[hybrid DFT (HSE06)] Sc2PdCu (P4/mmm): atomic volume = 18 Å³ per atom
[PET-MAD-S 1.6 (machine-learned potential)] In2GaAsBi2 (Imm2): Voigt–Reuss–Hill shear modulus = 21.43 GPa, VRH Young's modulus = 54.79 GPa, ν_VRH = 0.279, polycrystalline longitudinal elastic wave velocity v_l = 3.223 km/s, transverse wave speed c_T in a polycrystalline solid = 1.786 km/s, Debye temperature from elastic constants = 185.3 K
[rVV10] TaRe₃S₄Se₄ (P3m1, no. 156): magnetic moment = 0.0 μ_B/atom
[EAM (force field)] Au4Al3 (I4/mmm), +3.6% shear strain between [110] and [001] (remark: doubtful: it relaxed to a cell whose proportions differ from the given one's by over 8%): frequency of the lowest Γ-point optical mode (negative values denote imaginary frequencies) = 40.45 cm⁻¹
[r²SCAN+D3(BJ)] epsilon-indium monoselenide: atomic volume = 30 Å³ per atom
[DD-r²SCANH] CsBr (P63/mmc), started as wurtzite: calculated band gap E_g = 7.4 eV [expt.: CsBr (Pm-3m): band gap = 7.3 eV]
[vdW-DF3-opt2] La2InCuSi2 (P-6m2): density of states within about 0.2 eV of the Fermi energy = 0.681 states/eV per atom
[DFT (LDA)] AlGaPSb (Cc, no. 9) (remark: doubtful: it includes the strain energy of another functional's geometry): ΔE_f = -0.3 eV atom⁻¹
[HSE12s] Ca₂YN₂ (C2/m, no. 12): atomic volume = 20 Å³ per atom
[DFT (r2SCAN)] Ru5Cu (P-6m2): ρ = 11.82 g/cm3, average nearest-neighbour interatomic distance = 2.610 angstrom, unit-cell parameter a = 2.691 angstrom, c = 12.74 angstrom, average nearest-neighbor distance at the 12-coordinate Cu site = 2.670 angstrom
[DFT (r2SCAN)] TiPdAu (I4mm, no. 107), (110)-plane biaxial strain: -1.5%, cell clamped out of plane (remark: without LO-TO splitting): maximum zone-center phonon frequency (no LO-TO splitting) = 231 cm⁻¹
[r²SCAN+D3(BJ)] SnVS₄ (R3m, no. 160), lattice fixed to that of SnMoS₄: magnetic moment = 0.2 μ_B/atom
[DFT (LDA)] RhPCl₂ (P3m1, no. 156): atomic volume = 19 Å³ per atom
[PET-MAD-S 1.6+D3(BJ) (machine-learned potential)] Ga2AlN3 (P3m1): atomic volume = 11 Å³ per atom
[HSEsol] SrCaO₂ (I4₁/amd, no. 141), +1.5% strain applied along the [110] axis: calculated band gap E_g = 4.9 eV
[mBJ] KCdP (P4/nmm) (remark: doubtful): harmonic mean of the directional hole effective masses = 0.728 m_e